Calculated properties

HISS predicts that a (100)-oriented Cs₂OsO₂Cl₄ surface (space group I4/mmm) (7.2 Å thick film) (remark: doubtful: it includes the strain energy of another functional's geometry) has a surface energy per unit area of 0.08 J m⁻².

r²SCAN+rVV10 gives a nanosheet of Pb₂CdO₂Cl₂ (space group C2/m) (1-layer-thick film) a m_e* of 0.77 m₀.

PBEsol gives CsAgSnCl₆ (space group P312) a computed highest occupied to lowest unoccupied eigenvalue gap of 1.722 eV.

HSE06 gives Fe_B (site 2 of 4) in B₃Si (space group Imma) (site fraction 1/48) a computed maximum bandgap in the neighbourhood of the Fermi energy of 1.274 eV, a computed highest occupied to lowest unoccupied eigenvalue gap of 1.274 eV, a total magnetic moment per cell of 1 μ_B and a largest local magnetic moment (spin contribution) of 1.270 μ_B. In the lab, undoped B3Si (Imma) shows a band gap of 2.0 eV (diffuse reflectance).

optB88-vdW predicts that Cu_Hg in ordered Cd₀.₅Hg₀.₅S (space group R3m) (site fraction 1/7) (remark: doubtful) has a total magnetic moment per cell of 0.407 μ_B and a largest local magnetic moment (spin contribution) of 0.110 μ_B.

TM gives Sn substituting for Sc in ScTe (space group P63/mmc) (6.25% Sn) an average DOS within approximately ±0.4 eV of the Fermi level of 0.639 states/eV per atom.

PET-OMAD-S (machine-learned potential) gives the (101) surface of GeSi4 (space group I41/amd) (11.5 Å film, hydrogen-capped) an E_surf with the bulk solid and H₂ molecules as reference states of 0.174 J m⁻².

r²SCAN+SOC gives a (100)-oriented SrMg₂PtGe surface (space group I4mm) (6.6 Å thick film) a workfunction of 3.35 eV.

HSE06 gives a (001)-oriented BaSiTe₃ surface (space group P-1) (7.9 Å thick film) a surface energy per unit area of 0.19 J m⁻².

r²SCAN gives Mg₂Au₉Ag (space group P4/mmm) an a of 4.111 Å and a unit-cell parameter c of 12.30 Å.

PBEsol predicts that Ni_Co (11-fold site) in MnCo₆P₄ (space group P-6m2) (dopant: Ni, 8.33%) has an average DOS within approximately ±0.4 eV of the Fermi level of 0.592 states/eV per atom, a spin polarisation near the Fermi level of -29.40 %, a total magnetic moment per cell of 8.031 μ_B and a largest local magnetic moment (spin contribution) of 3.502 μ_B.

PBEsol gives a (001) film of Tl2ZrBr6 (about 12 Å thick (on the ordered crystal's own axes), with I for the outermost Br) a mean nearest-neighbour distance of 2.781 Å, an out-of-plane distance between the outermost atoms of 10.73 Å and a separation between a replacement atom and the closest atom in the rest of the thin film of 2.803 Å.

PET-OMat-S (machine-learned potential) gives Sc_Zr in CaY₂ZrP₄ (space group P2/m) (site fraction 1/4) a substitution energy E_sub of 0.30 eV.

mBEEF predicts that Va_Ru⁰ (site 1 of 2) in TiRu₃O₈ (space group P2/m) (48-site supercell) has an average DOS within approximately ±0.4 eV of the Fermi level of 0.492 states/eV per atom.

r²SCAN predicts that a (001)-oriented Cu₂In surface (space group Cmcm) (8.5 Å thick film) has a workfunction of 4.46 eV.

r²SCAN+D3(BJ) predicts that a sheet of VPt4S3Se7 (space group Cm) (1 layer) has a mean nearest-neighbour distance of 2.432 Å, an out-of-plane distance between the outermost atoms of 3.278 Å, an a of 3.597 Å and a b lattice parameter of 30.64 Å.

r²SCAN predicts that a thin film exposing the (10-11) face of FeSn (≈8-Å-thick layer) (remark: doubtful) has a workfunction of 4.49 eV.

HSE06 gives a (10-11)-oriented ScCo₆Ge₄Si₂ surface (space group P6/mmm) (3.7 Å thick film) a computed E_gap of 0.00 eV.

r²SCAN+SOC predicts that the (001) surface of TiAu2Zn2 (space group Cmcm) (4.3 Å film) has an average DOS within approximately ±0.2 eV of the Fermi level of 0.581 states/eV per atom.

r²SCAN gives CuZnTe2 (space group P3m1) an a of 4.176 Å, a unit-cell parameter c of 7.057 Å, a ρ_calc of 5.984 g/cm^3, a mean nearest-neighbour distance of 2.575 Å and a minimum atomic pair distance r_min of 2.559 Å.

WC predicts that a (110)-oriented AuO surface (space group I4₁/a) (7.2 Å thick film) (remark: doubtful: it includes the strain energy of another functional's geometry) has a surface energy per unit area of 1.07 J m⁻².

PBEsol gives a neutral Ta vacancy (3-fold site) in TaNbC2 (space group P31m) (36-atom cell, from the pure elements) a defect formation enthalpy ΔH_f of 2.86 eV.

PBEsol predicts that Ru₅Ir₆Co (space group Immm) (remark: without LO-TO splitting) has a highest-frequency Γ mode without LO–TO splitting of 242 cm^-1.

PBEsol gives a thin film exposing the (0001) face of CrAl₃ (about 9 Å thick, with zinc in place of the outermost aluminum) a computed E_gap of 0.00 eV.

DD-PBE0 predicts that KCd₂F₅ (space group Immm) has a computed maximum bandgap in the neighbourhood of the Fermi energy of 8.132 eV and a computed highest occupied to lowest unoccupied eigenvalue gap of 8.132 eV.

N12-SX predicts that BaGeAs2 (space group I-42d) has a computed E_gap of 0.65 eV.

PBEsol+D3 predicts that P substituting for N in chalcopyrite ZnSnN2 (space group I-42d) (1 in 16) (remark: doubtful: it includes the strain energy of another functional's geometry) has a substitution energy E_sub of 1.37 eV.

N12-SX gives a (010)-oriented Bi₂S₂Se surface (space group Immm) (5.5 Å thick film) a computed lowest direct band-gap energy E_dir of 2.033 eV.

r²SCAN+D3(BJ)-ATM+SOC predicts that a (100)-oriented CaPtAl surface (space group Pnma) (3.5 Å thick film) (remark: doubtful) has an average DOS within approximately ±0.2 eV of the Fermi level of 0.561 states/eV per atom.

r²SCAN+SOC predicts that a (100)-oriented Nb₂Co₂In surface (space group P4/mbm) (3.5 Å thick film) has a workfunction of 4.18 eV.

HSE03 gives a (001)-oriented YIrGa surface (space group Pnma) (7.7 Å thick film) a workfunction of 2.91 eV.

r²SCAN predicts that a (001)-oriented LaFeF₆ surface (space group Fm-3m) (4.3 Å thick film) has a conduction band minimum below the vacuum level of 4.89 eV.